DFT results

A15 Fe in Pm-3n, cubic, (001) face, 5.0-Å-thick slab
functional: PBEsol+DMFT
computed band gap: 0.00 eV
experimental value: bulk Fe (Im-3m): band gap 0 eV (a metal, no gap)

PdRuLaSi2 in I-4m2, tetragonal, Zr_La defect, substitution level 1/9
functional: PBEsol
substitution energy: 0.62 eV

BaSi2 in P4_332, cubic, Cu_Si defect, substitution level 1/32
functional: r2SCAN
computed widest gap near the Fermi level: 0.274 eV
computed gap between filled and empty levels: 0.000 eV
experimental value: undoped BaSi2 (Pnma): band gap 1.24 eV (diffuse reflectance)

C14 Ir2Mg, (10-10) face, 4.5-Å-thick slab
functional: r2SCAN
surface energy: 1.99 J/m2

Ga3NiCo2 in P4/mmm, tetragonal, Ir_Co defect, substitution level 1/8
functional: GAM
density of states within about 0.4 eV of the Fermi level: 0.524 states/eV per atom

H2Al2TeSeO10 in C2, monoclinic
functional: r2SCAN
formation energy: -1.63 eV/atom

Zn2Ni6C in P4/mmm, tetragonal, B_C defect, substitution level 1/4
functional: HSEsol
density of states within about 0.4 eV of the Fermi level: 0.278 states/eV per atom

PtY2Te, slab cut parallel to the (11-20) plane, ~12 Å thick, indexed on the ordered crystal's axes, outermost Pt replaced by Ni
functional: PBEsol
remark: doubtful: the average over energy may be far from the value at the Fermi level itself, and can even change the other way
density of states within about 0.2 eV of the Fermi level: 0.429 states/eV per atom

GaAlIn6As2Sb6 in Cm, monoclinic
functional: N12
formation energy: -0.06 eV/atom

Mg9InSn2 in P4/mmm, neutral H interstitial, 24-atom cell
functional: AM05
remark: doubtful
density of states within about 0.4 eV of the Fermi level: 0.346 states/eV per atom

Ga6Al9As2P10Sb3 in P1, far pair
functional: N12
computed widest gap near the Fermi level: 0.873 eV
computed gap between filled and empty levels: 0.873 eV

PbZnF6 in R-3, rhombohedral, (10-10) face, 7.6-Å-thick slab
functional: PBEsol
surface energy: 0.55 J/m2